Calculated properties

Formula	Space group	experiment	Method	Remark	Result
B2 CoAl	Pm-3m	-	HSEsol	-	μ_spin(Co) 1.14 μ_B
CoTiO3	R-3	ordered moment = 3.08 μB (for Co, at 1.5 K, by neutron diffraction, on a powder)	r2SCAN+rVV10	-	μ_spin(Co) 2.52 μ_B
CdI2-type cobalt(II) bromide	-	ordered moment = 2.86 μB (for Co, 4.2 K)	rVV10	-	μ_spin(Co) 2.42 μ_B
L21 Co2MnSn	-	ordered moment = 0.75 μB (L2_1, for Co), ordered moment = 3.6 μB (L2_1, for Mn)	optB88-vdW	-	μ_spin(Co) 0.98 μ_B; μ_spin(Mn) 3.15 μ_B
α-cobalt(II) iodide	-	-	DFT (PBE)	-	μ_spin(Co) 1.23 μ_B
tetragonal cobalt(II) fluoride	No. 136	ordered moment = 2.57 μB (rutile, powder, for Co, neutron diffraction)	HSE06+D3	D3 may have made this false	μ_spin(Co) 2.64 μ_B
Co2B	I4/mcm	ordered moment = 0.76 μB (tetragonal I4/mcm, for Co, magnetization)	DFT (PBE)	-	μ_spin(Co) 1.08 μ_B
Heusler Co2FeGe	-	ordered moment = 2.56 μB (for Fe, 5 K, powder neutron diffraction)	AM05	-	μ_spin(Co) 1.31 μ_B; μ_spin(Fe) 2.74 μ_B